hybrid DFT (HSE06) gives CN [Pnnm, orthorhombic] (ε_[010] = +0.5%, uniaxial) (remark: without LO-TO splitting) a highest optical phonon frequency at Γ of 1399 cm⁻¹. As measured, unstrained CN (Pbca) has a highest zone-centre phonon of 2340 cm⁻¹ (20 K, Raman spectroscopy). DFT-PBEsol predicts that Y₃GaO₆ [Cmc2₁, orthorhombic] (pressurized to 12 GPa) (remark: without LO-TO splitting) has a highest optical phonon frequency at Γ of 699 cm⁻¹. DFT (r2SCAN) predicts that La₃P₂Se [Immm, orthorhombic] (remark: without LO-TO splitting) has a highest optical phonon frequency at Γ of 257 cm⁻¹. EAM (force field) gives Zr₂Co₂Ag [Immm, orthorhombic] (remark: doubtful: it relaxed to a cell whose proportions differ from the given one's by over 8%; without LO-TO splitting) a highest optical phonon frequency at Γ of 301 cm⁻¹. DFT-PBEsol gives CaCl₄ [P-1, triclinic] (in the SrCl₄ lattice) (remark: without LO-TO splitting) a highest optical phonon frequency at Γ of 356 cm⁻¹. DFT (r2SCAN) predicts that KBe₄As₃ [P4/mmm, tetragonal] (remark: without LO-TO splitting) has a highest optical phonon frequency at Γ of 563 cm⁻¹. PET-OMat-S (machine-learned potential) gives Ti₄Ni₃Cu [Pmmm, orthorhombic] (remark: without LO-TO splitting) a highest optical phonon frequency at Γ of 274 cm⁻¹. DFT (r2SCAN) gives ordered AlP₀.₇₅As₀.₂₅ [P-4m2, tetragonal] (+2% equibiaxial strain in (001), other strain components zero) (remark: without LO-TO splitting) a highest optical phonon frequency at Γ of 448 cm⁻¹. DFT (r2SCAN) predicts that ZnS [P3m1, trigonal] (remark: without LO-TO splitting) has a highest optical phonon frequency at Γ of 342 cm⁻¹. In the lab, ZnS (F-43m) shows a highest zone-centre phonon of 277.5 cm⁻¹ (16 K, Raman scattering). SevenNet-l3i5 (machine-learned potential) gives Nb₂WAl₃ [R-3m, rhombohedral] (remark: without LO-TO splitting) a highest optical phonon frequency at Γ of 599 cm⁻¹. DFT (r2SCAN) gives Ta₅Mn [P4/mmm, tetragonal] (remark: without LO-TO splitting) a highest optical phonon frequency at Γ of 252 cm⁻¹. PET-MAD-S 1.6 (machine-learned potential) gives YLa2Al2 [Cmmm] (remark: doubtful: it relaxed to a cell whose proportions differ from the given one's by over 8%; without LO-TO splitting) a highest optical phonon frequency at Γ of 311 cm⁻¹. DFT-PBEsol gives W2IrPt [Cmmm] (remark: without LO-TO splitting) a highest optical phonon frequency at Γ of 199 cm⁻¹. r2SCAN+D3(BJ) predicts that ordered InTe₀.₅Se₀.₅ [Cm, monoclinic] (ε_[010] = +1%, uniaxial) (remark: without LO-TO splitting) has a highest optical phonon frequency at Γ of 207 cm⁻¹. DFT-PBEsol gives MgAgF₄ [P2₁/c, monoclinic] (remark: without LO-TO splitting) a highest optical phonon frequency at Γ of 475 cm⁻¹. PET-OMat-S (machine-learned potential) predicts that CaScGa [P6₃/mmc, hexagonal] (remark: without LO-TO splitting) has a highest optical phonon frequency at Γ of 252 cm⁻¹. DFT (r2SCAN) gives W [Pm-3n] (-0.5% uniaxial strain along [110]) (remark: without LO-TO splitting) a highest optical phonon frequency at Γ of 251 cm⁻¹. PET-OMat-S (machine-learned potential) gives La₄PAsSb₂ [P2/m, monoclinic] (ε_[001] = +0.5%, uniaxial) (remark: without LO-TO splitting) a highest optical phonon frequency at Γ of 198 cm⁻¹. DFT (r2SCAN) predicts that Cs2SrOsO6 [Fm-3m] (on the lattice of Rb2SrOsO6) (remark: without LO-TO splitting) has a highest optical phonon frequency at Γ of 851 cm⁻¹. SOGGA gives RaNiBr₆ [R-3m, rhombohedral] (in the RaPdBr₆ lattice) (remark: without LO-TO splitting) a highest optical phonon frequency at Γ of 253 cm⁻¹. PET-OMAD-S (machine-learned potential) predicts that LaScP [I4/mmm, tetragonal] (remark: without LO-TO splitting) has a highest optical phonon frequency at Γ of 326 cm⁻¹. PBEsol+D3 predicts that Ba₂Sn₃O₈ [C2/m, monoclinic] (remark: without LO-TO splitting) has a highest optical phonon frequency at Γ of 595 cm⁻¹. MACE-MPA-0 (machine-learned potential) gives La₆Ti₃O₂ [I4/mmm, tetragonal] (remark: without LO-TO splitting) a highest optical phonon frequency at Γ of 333 cm⁻¹. DFT-PBEsol gives Al₃GaSb₂Bi₂ [Fmm2, orthorhombic] (under uniaxial strain of -3% in the [010] direction, other dimensions fixed) (remark: without LO-TO splitting) a highest optical phonon frequency at Γ of 326 cm⁻¹.